Simulation summary

Formula & Symmetry & Case & measured & Method & Remark & Result \\
\hline
ZrTeS$_4$ & #12 & - & - & rVV10 & - & mean atomic volume 24.2 Å³ per atom \\
MgHgS2 & Pmn21 & - & - & DFT (PBEsol) & - & frequency of the lowest Γ-point optical mode (negative values denote imaginary frequencies) 20.75 cm⁻¹; mean high-frequency relative permittivity 7.361; long-wavelength refractive index n$_∞$ averaged over polarisation directions 2.713 \\
Hg$_2$Zn$_3$S$_2$Te$_3$ & #44 & - & - & DFT (PBEsol) & - & mean atomic volume 26.6 Å³ per atom \\
NbNi$_2$Si$_2$ & #139 & - & - & DFT (r2SCAN) & without LO-TO splitting & top zone-centre optical mode 549 cm⁻¹ \\
Cs2KCuF6 & Fm-3m & -2.4% biaxial strain in the (111) plane, other dimensions held & - & DFT (r2SCAN) & without LO-TO splitting & top zone-centre optical mode 513 cm⁻¹ \\
ZrAuCu$_4$ & #216 & - & - & hybrid DFT (HSE06) & - & N(E) within ~0.2 eV of E$_F$ 0.412 states/eV per atom \\
Mn$_3$HgTe$_4$ & #1 & - & - & HSE12s & - & electron effective mass m* 0.20 mₑ \\
dimanganese phosphide & #140 & - & - & PET-OMat-S (machine-learned potential) & - & elastic stiffness c44 66.54 GPa; Hill-averaged Poisson ratio 0.255; v$_L$ (polycrystal) 5.585 km s⁻¹; polycrystalline shear wave velocity 3.204 km s⁻¹; θ$_D$^el 476.1 K \\
Rh$_2$CuTi$_3$ & #65 & - & - & DFT (r2SCAN) & - & frequency of the lowest Γ-point optical mode (negative values denote imaginary frequencies) -73.80 cm⁻¹ \\
Zr$_2$NbTiSi$_4$ & #6 & - & - & hybrid DFT (HSE06) & doubtful: it includes the strain energy of another functional's geometry & E$_f$ -0.87 eV/atom \\
Ga$_5$P$_3$Sb$_2$ & #160 & - & - & DFT (r2SCAN) & - & mean atomic volume 23.5 Å³ per atom \\
TaV$_2$Mo$_3$ & #65 & - & - & DFT (r2SCAN) & - & bulk resistivity at room temperature 6.6 μΩ·cm \\
ZrIrSi & #62 & - & - & PET-OMAD-S (machine-learned potential) & - & mean atomic volume 15.8 Å³ per atom \\
Si$_2$Al$_3$ & #166 & - & - & DFT (PBEsol) & - & N(E) within ~0.2 eV of E$_F$ 0.391 states/eV per atom; orientationally averaged unscreened plasma frequency 12.11 eV; ab-plane unscreened plasma frequency 12.23 eV; c-axis unscreened plasma energy 11.87 eV; directionally averaged resistivity–mean free path product 5.089 10⁻¹⁶ Ω m²; bulk resistivity × MFP, basal plane 5.046 10⁻¹⁶ Ω m² \\
PtAlSi & #216 & - & - & SG4 & - & mean atomic volume 16.1 Å³ per atom \\
InCdBiBr$_4$Cl$_2$ & #5 & - & - & DFT (PBEsol) & - & hole effective mass m$_h$* harmonically averaged over directions 0.679 mₑ; VRH shear modulus G 5.33 GPa; Young's modulus E in the Hill approximation 14.45 GPa; Γ-point frequency of the computational cell's topmost phonon branch 197.4 cm⁻¹; ΔH$_{mix}$ relative to InCdBiCl$_6$ (P312) and InCdBiBr$_6$ (P312) 0.958 meV/atom; Hill-averaged Poisson ratio 0.357 \\
InGaBi$_2$O$_8$ & #2 & - & - & MACE-MPA-0 (machine-learned potential) & - & mean atomic volume 13.4 Å³ per atom \\
Na2MgC2O6 & R-3 & - & volume 10.52 Å³/atom (diffraction) & vdW-DF3-opt2 & - & mean atomic volume 10.5 Å³ per atom \\
GeSi$_5$C$_6$ & #157 & at the lattice parameters of SnSi$_5$C$_6$ & - & mBEEF & - & calculated min. direct gap 3.018 eV \\
MgCd$_2$ZnS$_4$ & #160 & - & - & HSE03 & - & calculated energy band gap 2.34 eV \\
CdSc$_2$S$_4$ & #111 & - & - & N12 & - & mean atomic volume 25.8 Å³ per atom \\
GeSiO4 & Cmmm & -2% biaxial strain in the (001) plane & - & GAM & - & E$_{strained}$ − E$_{unstrained}$ 8.669 meV/atom; mean in-plane stress σ$_∥$ (positive = tensile) -7.498 GPa \\
Zr$_6$AuAg & #200 & - & - & MACE-MPA-0 (machine-learned potential) & - & E$_f$ -0.19 eV/atom \\
CrSnO$_2$ & #194 & - & - & DFT (PBEsol) & - & N(E) within ~0.2 eV of E$_F$ 0.137 states/eV per atom; near-E$_F$ spin polarization 26.26 %; maximum spin magnetic moment on a single atom 2.551 Bohr magnetons \\